Crystal	Space group	Method	Result	observed
ReMoO6	P4/mmm, No. 123	PET-MAD-S 1.6 (machine-learned potential)	shear modulus (VRH average) 119.4 GPa; Hill-averaged Young's modulus 305.1 GPa; second-order elastic constant C11 595.0 GPa; second-order elastic constant C12 60.62 GPa; second-order elastic constant C13 52.38 GPa; second-order elastic constant C33 540.0 GPa	-
hcp Sn	P63/mmc, No. 194	SevenNet-0 (machine-learned potential)	shear modulus (VRH average) 3.05 GPa; Hill-averaged Young's modulus 8.97 GPa; ΔE (vs. I4/mmm phase) -11.74 meV per atom; Poisson's ratio (Voigt–Reuss–Hill average) 0.469; longitudinal sound speed in the polycrystalline material 2.721 km s⁻¹; transverse elastic wave velocity in the polycrystal 0.658 km s⁻¹	Sn (I41/amd): Young's modulus = 50 GPa, Poisson's ratio = 0.34 (298 K), longitudinal speed of sound = 3.32 km/s (298 K), transverse speed of sound = 1.67 km/s (298 K); Sn (body-centred tetragonal, I41/amd): shear modulus = 19 GPa
HgZnSSe	R3m, No. 160	MACE-MPA-0 (machine-learned potential)	shear modulus (VRH average) 19.18 GPa; Hill-averaged Young's modulus 51.30 GPa; second-order elastic constant C11 80.94 GPa; second-order elastic constant C12 37.29 GPa; second-order elastic constant C13 33.39 GPa; second-order elastic constant C33 104.4 GPa	-
HfZr3Cr2N6	P-3m1, No. 164	MACE-MPA-0 (machine-learned potential)	shear modulus (VRH average) 108.1 GPa; Hill-averaged Young's modulus 275.2 GPa; second-order elastic constant C11 357.6 GPa; second-order elastic constant C12 84.71 GPa; second-order elastic constant C13 129.7 GPa; second-order elastic constant C33 437.3 GPa	-